DFT results

| Formula | Space group | Case | Functional | Remark | Calculated band gap [eV] | experiment |
|---|---|---|---|---|---|---|
| BaLa2Zn3 | P4/mmm | (101) slab, 14.3 Å thick film | hybrid DFT (HSE06) | - | 0.00 | - |
| LiSrAs | Pnma | (010) slab, 9.0 Å thick film | DFT (r2SCAN) | - | 1.36 | - |
| NaLiAl2Se4 | I-4 | - | evGW@r2SCAN | - | 5.04 | - |
| Sc2Te3 | Fddd | - | DFT-LDA | - | 0.00 | - |
| La2PAs | R-3m | (11-20) slab, 8.5 Å thick film | HSEsol | - | 0.61 | - |
| Sn4GeSe10 | C2/m | ultrathin sheet, number of layers: 2 | HSE06+D3 | - | 1.17 | - |
| NbS3-I | - | - | DFT-LDA | doubtful: the gap is so narrow that the bands may be crossed or inverted | 0.11 | band gap 1.0 eV (photoconduction edge) |
| MgCdHg8S8Se2 | C2 | - | hybrid DFT (HSE06) | - | 0.64 | - |
| HgGa2Se2 | - | thin film exposing the (010) face, t_film ≈ 9 Å, surface ∥ parent {11-20}_hex, Te replacing the outermost Se | sX-LDA | - | 0.78 | - |
| In2TeSe | P-3m1 | sheet, 1 layer | rMS-RPBEl | - | 1.39 | - |
| Zr2FePd | P4/mmm | (110) surface, 6.8 Å film | PBEsol+DMFT | - | 0.00 | - |
| NaSr3Sb2H | Immm | (100) slab, 9.4 Å thick film | hybrid DFT (HSE06) | - | 0.60 | - |